CaLaMgTaO6 (space group Pc) | r²SCAN+rVV10 | bulk elastic modulus: 158 GPa
W₈Sn₅O₂₂ (space group #176) | r²SCAN+U | bulk elastic modulus: 74 GPa
Al₃Pd₂Gd (space group #191) | r2SCAN meta-GGA | bulk elastic modulus: 121 GPa
HP-clinoenstatite magnesium metasilicate | r2SCAN meta-GGA | bulk elastic modulus: 121 GPa [experiment: bulk modulus = 104 GPa (clinoenstatite HP-C2/c, high-pressure phase)]
Cd₃PdLi (space group #63) | r2SCAN meta-GGA | bulk elastic modulus: 75 GPa
ordered Hf₀.₅Ti₂.₅C₂ (space group #12) | r2SCAN meta-GGA | bulk elastic modulus: 181 GPa
xenotime yttrium orthophosphate (space group #141) | r²SCAN+rVV10 | bulk elastic modulus: 156 GPa [experiment: bulk modulus = 149 GPa (zircon, 300 K, synchrotron powder XRD)]
manganotapiolite (manganese tantalate) | r²SCAN+U+rVV10 | bulk elastic modulus: 201 GPa
ThY₄N₅ (space group #87) | r2SCAN meta-GGA | bulk elastic modulus: 172 GPa
HfPb₂F₈ (space group #12) | r2SCAN meta-GGA | bulk elastic modulus: 47 GPa
magnesium sulphate (space group #63) | r2SCAN meta-GGA | bulk elastic modulus: 77 GPa [experiment: bulk modulus = 64.11 GPa (neutron powder diffraction to 6.4 GPa at room temperature)]
CaNi4Ga2 (space group P42/mnm) | r2SCAN meta-GGA | bulk elastic modulus: 129 GPa
Bi₄KCs₄ (space group #12) | r²SCAN+rVV10 | bulk elastic modulus: 13 GPa
antiperovskite GaCr₃N (space group #221) | DFT (PBEsol) | bulk elastic modulus: 262 GPa
Sc₅PS₄ (space group #71) | r²SCAN+rVV10 | bulk elastic modulus: 108 GPa
Cu₃NiTi₈ (space group #123) | r2SCAN meta-GGA | bulk elastic modulus: 138 GPa
Ga₃Sr₂ (space group #63) | r2SCAN meta-GGA | bulk elastic modulus: 39 GPa
Ga₃Cu₂Sr (space group #191) | r²SCAN+rVV10 | bulk elastic modulus: 83 GPa
Zn₂CdTe₃ (space group #44) | r²SCAN+rVV10 | bulk elastic modulus: 49 GPa
YBi7Zn16V8O48 (space group P1) | r2SCAN meta-GGA | bulk elastic modulus: 86 GPa
VGe (space group #198) | r2SCAN meta-GGA | bulk elastic modulus: 168 GPa
CeRu2B (space group Pnma) | r2SCAN meta-GGA | bulk elastic modulus: 142 GPa
orthorhombic samarium orthoaluminate | r2SCAN meta-GGA | bulk elastic modulus: 200 GPa [experiment: bulk modulus = 198 GPa (orthorhombic perovskite, Brillouin scattering)]
GaCo₅Fe₂ (space group #55) | r2SCAN meta-GGA | bulk elastic modulus: 183 GPa
BiICl₂ (space group #12) | r²SCAN+rVV10 | bulk elastic modulus: 13 GPa
PtPd₂PrB (space group #99) | r2SCAN meta-GGA | bulk elastic modulus: 155 GPa
Fe₄NiCdO₈ (space group #160) | r²SCAN+U | bulk elastic modulus: 179 GPa
Ni₂CsAs₂ (space group #12) | r2SCAN meta-GGA | bulk elastic modulus: 42 GPa
TiTa2W8 (space group C2/m) | r2SCAN meta-GGA | bulk elastic modulus: 274 GPa
W₃AlO₈ (space group #2) | r²SCAN+U | bulk elastic modulus: 224 GPa
Al₃PtNb₂ (space group #194) | r²SCAN+rVV10 | bulk elastic modulus: 183 GPa
C₄H₆O₃ (space group #14) | r²SCAN+rVV10 | bulk elastic modulus: 16 GPa